Simulation summary

According to HSE06, ordered Ge0.8Si0.2 in I41/amd has a volume per atom of 22.3 Å3/atom.
At the HSE06 level, SrSnS2 in Cm shows a volume per atom of 26.8 Å3/atom.
According to r2SCAN, W5TaMo3 in Imm2 has a volume per atom of 16.1 Å3/atom.
At the PBEsol level, Ba2Sr3Au2O8 in Fmm2 shows a volume per atom of 15.8 Å3/atom.
According to PBEsol, Au4In4Te3Se5 in P1 has a volume per atom of 29.8 Å3/atom.
At the r2SCAN level, CsRbLiCdF6 in F-43m shows a volume per atom of 15.6 Å3/atom.
In experiments on Rh2Sn (Pnma), the volume is 15.94 Å³/atom (diffraction). According to r2SCAN, Rh2Sn in Pnma has a volume per atom of 15.7 Å3/atom.
Experimentally, YbBr2 (Pnnm) has a volume of 33.46 Å³/atom (diffraction). According to r2SCAN, ytterbium dibromide in Pnnm has a volume per atom of 31.6 Å3/atom.
At the HSE06 level, RbICl6 in R-3m shows a volume per atom of 33.7 Å3/atom.
At the EAM (force field) level, ZrTiPd in P4/mmm (remark: doubtful: it relaxed to a cell whose proportions differ from the given one's by over 8%) shows a volume per atom of 18.9 Å3/atom.
At the rVV10 level, ZrMoS2Te2 in Cm shows a volume per atom of 24.3 Å3/atom.
According to WC, NbMoO5 in P4/nmm has a volume per atom of 13.9 Å3/atom.
At the r2SCAN level, BaSrMg2Co2Ga4 in P4/mmm shows a volume per atom of 21.0 Å3/atom.
According to PET-OMat-S (machine-learned potential), Mn3Au4 in I4/mmm (remark: not the ground state) has a volume per atom of 16.7 Å3/atom.
According to r2SCAN, La2ZnPtO6 in R-3 has a volume per atom of 12.5 Å3/atom.
At the PET-OMat-S (machine-learned potential) level, TiCuAl in P-6m2 shows a volume per atom of 14.9 Å3/atom.
According to PET-OMat-S (machine-learned potential), Fe3Ni3Pd2 in Cmmm has a volume per atom of 12.4 Å3/atom.
According to PBEsol, Ti3WNi2 in P4/mmm has a volume per atom of 14.0 Å3/atom.
At the PBEsol level, CdZn2HgSe4 in I-4 shows a volume per atom of 25.3 Å3/atom.
At the HSE06 level, Li6TaBiO8 in Fmm2 shows a volume per atom of 9.7 Å3/atom.
At the r2SCAN level, In2Al3GaP4As2 in C2 shows a volume per atom of 22.9 Å3/atom.
According to PET-OMat-S (machine-learned potential), RuPtRh4Co2Al8 in P2/m has a volume per atom of 13.2 Å3/atom.
At the r²SCAN+D3(BJ) level, Y4Zn3Al in R-3m shows a volume per atom of 22.5 Å3/atom.
At the PBEsol level, Heusler ScPd2Al in Fm-3m shows a volume per atom of 15.7 Å3/atom.
According to r2SCAN, CsRbVF2Br4 in I-4m2 has a volume per atom of 31.6 Å3/atom.
At the r²SCAN+rVV10 level, Mg3Ir2Ag in P4/mmm shows a volume per atom of 15.5 Å3/atom.
According to PET-MAD-S 1.6+D3(BJ) (machine-learned potential), CdHg2S3 in Cc has a volume per atom of 25.5 Å3/atom.
At the PBEsol level, Pd4Au3 in Immm shows a volume per atom of 15.6 Å3/atom.
According to EAM (force field), Co4PtNi3 in R3m has a volume per atom of 11.5 Å3/atom.
According to HSEsol, CsK2Br3 in I4/mmm has a volume per atom of 39.8 Å3/atom.
According to HSE06, SnSi4Ge4C in Cm has a volume per atom of 19.9 Å3/atom.
According to HSE06, K2Al2As2O in P-1 has a volume per atom of 22.7 Å3/atom.